{"compound": "In2AuCl3", "space_group": "P-3m1", "system": "at 3 GPa", "method": "PET-OMat-S (machine-learned potential)", "volume per atom [Å³/atom]": 26.0}
{"compound": "alpha-Ga2O3", "space_group": "R-3c", "method": "PET-OMAD-S (machine-learned potential)", "volume per atom [Å³/atom]": 9.7, "measured": "Ga2O3 (C2/m): volume = 10.44 Å³/atom (273 K, diffraction)"}
{"compound": "NiFe", "space_group": "R-3m", "method": "DFT-PBEsol", "DOS within ~0.4 eV of EF [states/eV per atom]": 1.394, "maximum site-projected spin moment [μ_B]": 1.520, "measured": "Fe0.5Ni0.5 (alloy, Fm-3m): ordered moment = 2.6 μB (for Fe, neutron diffraction and magnetometry)"}
{"compound": "AgCuS", "space_group": "Cmcm", "system": "at 10 GPa", "method": "DFT-PBEsol", "mass per unit volume [g cm⁻³]": 7.970, "mean NN distance [angstrom]": 2.411, "min. Cu–1NN distance [angstrom]": 2.243, "longest Cu bond length in the first coordination shell [angstrom]": 2.247, "ΔV/V [%]": -19.55, "measured": "AgCuS (stromeyerite, Cmcm) at ambient pressure: density = 6.33 g/cm³ (calculated from X-ray cell)"}
{"compound": "PbIn2P2", "space_group": "Cmcm, orthorhombic", "method": "DFT-PBE", "remark": "doubtful: the k-mesh, or the interpolation on it, may be too coarse", "DOS within ~0.2 eV of EF [states/eV per atom]": 0.295}
{"compound": "ordered TiGe0.25Si1.75", "space_group": "C2, monoclinic", "system": "uniaxial strain ε = -1.2% along [010]", "method": "DFT-PBEsol", "volume per atom [Å³/atom]": 13.9}
{"compound": "rubidium aluminate", "space_group": "Fd-3m, cubic", "system": "in the KAlO2 lattice", "method": "DFT-PBE", "average electron effective mass [m₀]": 0.39}
{"compound": "B2NP", "space_group": "P3m1, trigonal", "method": "DFT (r2SCAN)", "c33 [GPa]": 680.8, "c44 [GPa]": 177.5, "ν_VRH": 0.162, "Vickers hardness HV from an empirical formula [GPa]": 29.73, "aggregate compressional wave velocity VP [km s⁻¹]": 12.46, "speed of sound (shear waves, polycrystal) [km s⁻¹]": 7.910}